First-principles data

Within LDA, trigonal ordered W$_{0.5}$Mo$_{0.5}$Se$_{0.5}$Te$_{1.5}$ (P3m1) (external pressure of 2 GPa) is found to have a volume of 22.0 Å³ per atom.
Within MACE-MPA-0 (machine-learned potential), monoclinic Ni$_{5}$S$_{8}$ (C2/m) ((001)-plane biaxial strain: -2%) is found to have a volume of 15.5 Å³ per atom.
monoclinic CoNiGeSi (P2$_{1}$/m) ((010)-plane biaxial strain: -1%) was studied in PBEsol, where its volume equals 12.2 Å³ per atom.
cubic Ba$_{2}$OsGaO$_{6}$ (Fm$\bar{3}$m) was studied in r2SCAN (remark: not the ground state), where its volume equals 12.8 Å³ per atom.
tetragonal SrHfO$_{3}$ (strontium hafnium oxide) (P4/mbm) (uniaxial strain ε = +0.75% along [110]) was studied in PBEsol, where its volume equals 13.5 Å³ per atom.
Within SevenNet-l3i5 (machine-learned potential), orthorhombic ordered PbZr$_{0.5}$Ti$_{0.5}$O$_{3}$ (Pmm2) is found to have a volume of 14.5 Å³ per atom.
Within PBE, orthorhombic GeSc$_{2}$Se$_{2}$Te$_{2}$ (Imm2) (external pressure of 3 GPa) is found to have a volume of 25.3 Å³ per atom.
Within SevenNet-l3i5 (machine-learned potential), monoclinic ordered PdNiGe$_{0.5}$Si$_{1.5}$ (Pm) ((001)-plane biaxial strain: +1%) is found to have a volume of 14.1 Å³ per atom.
Within PBE, trigonal ordered In$_{0.5}$Al$_{0.5}$N (P3m1) (external pressure of 4.5 GPa) is found to have a volume of 12.9 Å³ per atom.
CoWP (Pnma) (+1% uniaxial strain along [010]) was studied in CHGNet 0.3.0 (machine-learned potential) (remark: doubtful: it relaxed to a cell whose proportions differ from the given one's by over 8%), where its volume equals 12.3 Å³ per atom.
cubic Ca$_{2}$OsH$_{6}$ (Fm$\bar{3}$m) was studied in r2SCAN, where its volume equals 10.5 Å³ per atom.
Within SevenNet-l3i5 (machine-learned potential), rhombohedral ordered Sn$_{0.4375}$Si$_{0.5625}$ (R3m) ((0001)-plane biaxial strain: -1.5%) is found to have a volume of 26.3 Å³ per atom.
SnSiGe2 (P-4m2) was studied in revPBE, where its volume equals 26.2 Å³ per atom.
Sc3InN4 (Pm-3m) (-2.4% biaxial strain in the (001) plane) was studied in WC, where its volume equals 11.3 Å³ per atom.
Within LDA, orthorhombic YNbO$_{4}$ (yttrium orthoniobate) (Cmmm) is found to have a volume of 12.8 Å³ per atom. As measured, YNbO4 (C2/c) has a volume of 12.22 Å³/atom (diffraction).
trigonal CoAgNi (P3m1) (uniaxial strain ε = -2.25% along [0001]) was studied in MACE-MPA-0 (machine-learned potential), where its volume equals 13.3 Å³ per atom.
Within r2SCAN, monoclinic Na$_{4}$FeO$_{3}$ (Cc) (collinear AFM, moments changing sign from one (001) plane to the next) is found to have a volume of 14.6 Å³ per atom. Experiment gives Na4FeO3 (Cc) a volume of 14.99 Å³/atom (diffraction).
Cr2MoO9 (P4/mmm) (at 5 GPa) was studied in AM05, where its volume equals 12.0 Å³ per atom.
C14 Laves phase TiFe$_{2}$ (uniaxial strain ε = +1% along [11$\bar{2}$0]) was studied in PBEsol, where its volume equals 11.9 Å³ per atom. Measurements on unstrained TiFe2 (P63/mmc) find a volume of 12.89 Å³/atom (diffraction).
La3Si2 (P4/mbm) was studied in PBE, where its volume equals 27.9 Å³ per atom.
Within PBE, rhombohedral ordered Ga$_{0.6}$Al$_{0.4}$P$_{0.4}$Sb$_{0.6}$ (R3m) is found to have a volume of 26.1 Å³ per atom.
Within LDA, tetragonal Ga$_{3}$AsSb$_{2}$ (I$\bar{4}$m2) ((001)-plane biaxial strain: +3%) is found to have a volume of 26.7 Å³ per atom.
GeSiN2O (Cm) was studied in PBEsol, where its volume equals 12.8 Å³ per atom.
Within RPBE, monoclinic Cd$_{6}$S$_{5}$Se (Cm) is found to have a volume of 27.9 Å³ per atom.
Within PET-OMat-S+D3(BJ) (machine-learned potential), trigonal Mg$_{3}$Zn$_{3}$STe$_{5}$ (P3m1) is found to have a volume of 28.7 Å³ per atom.
tetragonal ordered Ca$_{0.5}$Sr$_{0.5}$TiO$_{3}$ (P4/mmm) was studied in PBEsol, where its volume equals 11.6 Å³ per atom.
tetragonal Cs$_{2}$NaBiCl$_{6}$ (caesium sodium bismuth chloride) (P4/mmm) (external pressure of 8 GPa) was studied in PBEsol, where its volume equals 25.5 Å³ per atom. In experiments on Cs2NaBiCl6 (Fm-3m) at ambient pressure, the volume is 31.87 Å³/atom (298 K, diffraction).
tetragonal ordered Hf$_{0.5}$Zr$_{0.5}$S$_{2}$ (P$\bar{4}$m2) was studied in r2SCAN, where its volume equals 20.6 Å³ per atom.
Within PBEsol, Sc5InN6 (P2/m) (+2.4% biaxial strain in the (001) plane) is found to have a volume of 11.8 Å³ per atom.
Within MACE-MPA-0 (machine-learned potential), C15 HfNi$_{2}$ (Fd$\bar{3}$m) is found to have a volume of 13.9 Å³ per atom. When HfNi2 (Fd-3m) is measured, the volume is 13.72 Å³/atom (diffraction).
NiAs-type CrSb (P63/mmc) (spins ferromagnetic) was studied in PBEsol, where its volume equals 19.3 Å³ per atom. Measurements on CrSb (P63/mmc) find a volume of 19.88 Å³/atom (diffraction).
Pb2MgS2Se (P-3m1) (+3% biaxial strain in the (0001) plane) was studied in SevenNet-l3i5 (machine-learned potential), where its volume equals 25.6 Å³ per atom.